Calculated properties

HSE06 predicts that substitutional zinc on the silver site (Zn(Ag)) (site 1 of 2) in Ag2TlAlS4 [#82] (site fraction 1/8) (remark: doubtful: it includes the strain energy of another functional's geometry) has a substitution energy of -0.3 eV. HSE06 predicts that the (010) surface of Li3Tl2Br5 [C2/m] (8.3 Å film) has a calculated minimum direct band gap of 4.524 eV. PET-OMat-S (machine-learned potential) predicts that a neutral missing titanium atom (Va(Ti)) in Ti2V2W3 [#166] (28-site supercell, all Δμ = 0 relative to the elemental phases) has a formation energy E_f of 2.7 eV. HSE06 predicts that the (0 1 0) face of sodium ozonide (NaO3) [#44] (16.2-Å-thick slab) has a WF of 5.8 eV. PBEsol predicts that a neutral nickel-on-titanium antisite (Ni(Ti)) in TiNi5Si [#123] (28-site supercell, all Δμ = 0 relative to the elemental phases) has a formation energy E_f of 2.3 eV. r2SCAN predicts that Ba3Sr2CaO6 [#5] has a ΔEf of -2.9 eV/atom. TPSS predicts that BiSb7O14 [#1] (remark: doubtful) has a directional harmonic mean hole mass ⟨1/mh*⟩⁻¹ of 2.104 m0. PET-OMat-S (machine-learned potential) gives Tl2InWO3F3 [#146] (remark: doubtful: the cell and its end members may not have kept one structure) a mixing enthalpy with respect to R3 Tl3WO3F3 and R3 In3WO3F3 of -4.277 meV atom⁻¹. LDA predicts that a 2D slab of NbSn2S6 [#148] (thickness of 2 layers) has a calculated band gap Eg of 0.0 eV. r2SCAN predicts that the (1 0 0) Nb2CN surface [#44] (4.5-Å-thick slab) has a DOS within ~0.2 eV of EF of 0.666 states/eV per atom. sX-LDA gives the (0 1 0) GaAlBAs3 surface [#8] (7.5-Å-thick slab) an ionization potential of 5.6 eV. PET-OMat-S (machine-learned potential) predicts that the (1 1 0) HfTa3WC5 surface [#107] (8.9-Å-thick slab) has a surface formation energy of 1.0 J m-2. r²SCAN+D4 predicts that F substituting for O in BaP2O4H4 [Ccce] (1 in 16) (remark: doubtful: it includes the strain energy of another functional's geometry) has a substitution energy of 1.7 eV. r²SCAN+SOC predicts that the (10-10) surface of Zr6GeSb2 [P-62m] (6.5 Å film) (remark: doubtful: it includes the strain energy of another functional's geometry) has a surface formation energy of 1.6 J m-2. HSE06 predicts that substitutional sulfur on the phosphorus site (S(P)) in CuAl3P2Se2 [#115] (site fraction 1/8) has a calculated largest eigenvalue gap in the neighborhood of the Fermi level of 1.570 eV and a calculated ε(lowest unoccupied) − ε(highest occupied) of 0.000 eV. PBEsol+DMFT gives Nb24Te7Br [Pmmm] (middle pair) a long-time d-shell moment in the paramagnet (maximum over sites) of 0.102 Bohr magnetons and a maximum equal-time d-shell moment of 1.743 Bohr magnetons. r2SCAN gives Cd substituting for Rh (site 2 of 2) in NbRh [Pmma] (8.33% Cd) a cell length a of 13.72 angstrom, a unit cell dimension b of 2.844 angstrom, a c of 4.876 angstrom, an average nearest-neighbor distance at the 12-coordinate dopant site of 2.851 angstrom and a change in cell volume per atom of 1.339 %. v2-sregTM predicts that the (0 0 1) CaLaSe2 surface [#141] (17.8-Å-thick slab) (remark: doubtful: the k-mesh, or the interpolation on it, may be too coarse) has a DOS within ~0.2 eV of EF of 0.345 states/eV per atom. r2SCAN gives Ta5Nb4Pd [#123] a ΔEf of -0.1 eV/atom. evGW0@r²SCAN gives CaAl2S2Se2 [#66] a calculated largest eigenvalue gap in the neighborhood of the Fermi level of 4.842 eV and a calculated ε(lowest unoccupied) − ε(highest occupied) of 4.842 eV. HSE06 gives a neutral silicon-on-gold antisite (Si(Au)) in SrAuSi [#194] (calculated in a cell of 24 atoms) (remark: doubtful) a DOS within ~0.4 eV of EF of 0.312 states/eV per atom. r²SCAN+D3(BJ)-ATM gives the (1 0 0) KLiZnTe2 surface [#119] (8.7-Å-thick slab) an EA of 3.0 eV. r2SCAN gives the (11-20) InGa3N2Sb2 surface [#160] (5.7-Å-thick slab) an ionization potential of 4.7 eV. HSE06+D3(BJ) predicts that S [C2/c] has a calculated band gap Eg of 2.2 eV. In experiments on S (Fddd), the band gap is 2.5 eV. HSE06 predicts that substitutional chlorine on the sulfur site (Cl(S)) in Cu2ZnSnSSe3 [#1] (site fraction 1/4) (remark: doubtful: it includes the strain energy of another functional's geometry) has a substitution energy of 0.7 eV. optB88-vdW gives the (110) surface of Ta3Si [I-4] (14.4 Å film) a calculated band gap Eg of 0.0 eV. When bulk Ta3Si (A15, Pm-3n) is measured, the band gap is 0 eV (a metal, no gap). PBEsol gives substitutional phosphorus on the germanium site (P(Ge)) (site 5 of 5) in ordered Ge2.5Si1.5C3 [#8] (site fraction 1/20) (remark: doubtful: it relaxed to a cell whose proportions differ from the given one's by over 8%) a substitution energy of 0.1 eV. r2SCAN predicts that a neutral Tl vacancy (6-fold site) in Tl5Se2I [I4/mcm] (32-atom cell) has a mean outward relaxation of the nearest neighbours around the defect of 0.030 angstrom and a maximum atomic displacement in the host lattice of 0.161 angstrom. MACE-MPA-0 (machine-learned potential) predicts that KNaBeGeCl6 [#146] has an atomic volume of 30 Å³ per atom. HSE06 predicts that a neutral missing phosphorus atom (v(P)) (site 1 of 2) in ordered InP0.4Sb0.6 [#8] (40-site supercell, all Δμ = 0 relative to the elemental phases) (remark: doubtful: it includes the strain energy of another functional's geometry) has a formation energy E_f of 2.4 eV. r2SCAN predicts that YbNi4P2 [#136] has a cell length a of 7.042 angstrom and a c of 3.538 angstrom. As measured, it has a = 7.056, c = 3.588 Å (tetragonal ZrFe4Si2 type, 300 K, powder X-ray diffraction). r²SCAN+D3(BJ) gives NbOBrI2 [#5] a ΔEf of -1.5 eV/atom.